PBEsol predicts that monoclinic ordered NiGe₀.₂₅Si₀.₇₅ (Pm) (shear strain of +1.2% between the [001] and [100] directions) has a DOS within ~0.2 eV of EF of 0.276 states/eV per atom, an energy difference ΔE with respect to the unstrained lattice of 0.746 meV/atom and a τ of 1.647 GPa.
PBE predicts that monoclinic Hf₅P₅O₂ (C2/m) has a DOS within ~0.4 eV of EF of 0.202 states/eV per atom.
r2SCAN predicts that orthorhombic RuMnO₄ (Cmmm) (remark: doubtful) has a DOS within ~0.2 eV of EF of 0.303 states/eV per atom, a degree of spin polarisation around EF of 72.04 % and a largest local spin magnetic moment μ_spin of 2.975 Bohr magnetons.
PBEsol gives tetragonal KCuTiN₂ (P4̄m2) a ΔEf of -0.67 eV/atom.
WC predicts that orthorhombic Nb₃MoO₈ (Cmmm) (-2% (100) biaxial strain) has a net magnetization of 0.17 μB/atom.
MACE-MPA-0+D3(BJ) (machine-learned potential) gives orthorhombic Ti₃GeO₈ (Cmmm) a frequency of the lowest Γ-point optical mode (negative values denote imaginary frequencies) of 83.75 1/cm.
PBE+U gives rhombohedral Na₂NiCr₃O₈ (R3̄m) a ΔEf of -1.91 eV/atom.
PET-OMat-S (machine-learned potential) gives full-Heusler LiPd₂Ge a ΔEf of -0.61 eV/atom.
r2SCAN predicts that cubic Rb2SiF6 (Fm-3m) (+1% uniaxial strain along [001], other dimensions held) has a frequency of the lowest Γ-point optical mode (negative values denote imaginary frequencies) of 78.32 1/cm, an average electronic part of the relative permittivity of 1.877, a static refractive index n(0) averaged over directions of 1.370 and a double refraction (ne − no) of 0.000. As measured, unstrained Rb2SiF6 (Fm-3m) has a refractive index of 1.3534 (at 589 nm).
TPSS predicts that a sheet of Bi₃Sb₃Se₂STe₆ (remark: doubtful) has an ionisation energy of 5.91 eV.
revPBE gives hexagonal Pt₂Ge (P6₃/mmc) a DOS within ~0.2 eV of EF of 0.526 states/eV per atom.
PBEsol gives rhombohedral SrZnSeTe (R3m) a theoretical density of 5.619 g/cm3, an average nearest-neighbour interatomic distance of 2.865 Å, a lattice parameter a of 4.222 Å, a length of lattice vector c of 20.65 Å and a ⟨dNN⟩ (Sr site, 6-fold coordination) of 3.164 Å.
PBEsol predicts that hexagonal W₅Mo₂N₇ (P6̄m2) has a lattice parameter a of 2.848 Å, a length of lattice vector c of 20.06 Å, a theoretical density of 14.25 g/cm3, an average nearest-neighbour interatomic distance of 2.164 Å, a d_min(N–first shell) of 2.141 Å and a d_max from N to its first coordination shell of 2.220 Å.
GFN1-xTB (tight binding) gives monoclinic Ge₄Si₃C (Cm) (-3.6% (001) biaxial strain) an average volume per atom of 19.6 Å³/atom.
PBEsol predicts that Mg4VN4 (P-43m) (-1.2% biaxial strain in the (001) plane) has a theoretical density of 3.164 g/cm3, an average nearest-neighbour interatomic distance of 2.032 Å, a d_min(N–first shell) of 1.982 Å, a d_max from N to its first coordination shell of 2.132 Å and an out-of-plane strain normal to (001) of 0.736 %.
PBEsol predicts that cubic CoRu (Pm3̄m) has a DOS within ~0.2 eV of EF of 1.704 states/eV per atom, a Fermi-surface average of vF of 3.142 10⁵ m/s, a degree of spin polarisation around EF of -52.88 % and a largest local spin magnetic moment μ_spin of 1.288 Bohr magnetons.
PBE0 predicts that rhombohedral ordered Mg₀.₅Zn₀.₅O (R3m) (ε_biax = +2.4% in the (0001) plane, all other strains zero) has a computed direct gap Eg,dir of 3.933 eV. In the lab, Mg0.5Zn0.5O (alloy, P63mc) shows a band gap of 4.5 eV (film).
PBEsol0 predicts that tetragonal ordered Zr₀.₅Ti₀.₅O₂ (P4̄m2) has a computed band gap of 4.67 eV. Measurements on Zr0.5Ti0.5O2 (alloy, Pbcn) find a band gap of 3.65 eV (diffuse reflectance at room temperature).
HSE06 predicts that orthorhombic Sr₂ScTaO₆ (Pmm2) has a computed direct gap Eg,dir of 3.045 eV.
AM05 predicts that monoclinic Bi₂RuFeO₆ (C2/m) has a net magnetization of 0.48 μB/atom.
PET-OMAD-S (machine-learned potential) predicts that orthorhombic LiPb₂C₄ (Amm2) has an average volume per atom of 19.3 Å³/atom.
r2SCAN predicts that monoclinic ZrSiN₂O (P2₁) has a S-wave velocity of the polycrystalline material of 3.432 km/s and a Debye temperature from elastic constants of 454.3 K.
PBE gives GaAlN2 (P3m1) (+1% biaxial strain in the (11-20) plane) an energy difference ΔE with respect to the unstrained lattice of 2.434 meV/atom and an average in-plane stress (tensile positive) of 3.784 GPa.
MACE-MPA-0 (machine-learned potential) predicts that cubic Cs₄CaPb₃Br₁₂ (Im3̄m) has a frequency of the lowest Γ-point optical mode (negative values denote imaginary frequencies) of -28.72 1/cm.
PET-OMat-S (machine-learned potential) gives NaGaSe2 (I4/mcm) a Hill-averaged shear modulus GH of 9.44 GPa, an E_Hill of 25.22 GPa, a Hill-averaged Poisson ratio of 0.336, a polycrystalline longitudinal elastic wave velocity vl of 2.964 km/s, a S-wave velocity of the polycrystalline material of 1.474 km/s and a Debye temperature from elastic constants of 170.9 K.
PBEsol gives Hf5Si3 (P63/mcm) an average volume per atom of 18.0 Å³/atom.
rSCAN predicts that hexagonal Pt₆TiSi₂ (P6̄) (-2% (0001) biaxial strain) has a DOS within ~0.2 eV of EF of 0.208 states/eV per atom, an energy difference ΔE with respect to the unstrained lattice of 7.787 meV/atom and an average in-plane stress (tensile positive) of -4.181 GPa.
SevenNet-l3i5 (machine-learned potential) gives tetragonal YNbO₄ (P4̄m2) (remark: without LO-TO splitting) a highest optical phonon frequency at Γ of 635 1/cm. In experiments on YNbO4 (M fergusonite (monoclinic), C2/c), the highest zone-centre phonon is 832 cm⁻¹ (Raman-active modes only, Raman spectroscopy).
PET-OMat-S (machine-learned potential) gives hexagonal TiWAlC (P6̄m2) (at 8 gigapascals) an average volume per atom of 12.9 Å³/atom.
Stillinger-Weber (force field) predicts that trigonal CdHgSeTe (P3m1) has an average volume per atom of 30.9 Å³/atom.
r2SCAN predicts that TaSiCSn (Pmm2) (at 5 GPa) has an average volume per atom of 16.3 Å³/atom.
PBE gives Nb4AsP3 (Cm) (+1.6% biaxial strain in the (100) plane) (remark: doubtful) a DOS within ~0.2 eV of EF of 0.160 states/eV per atom.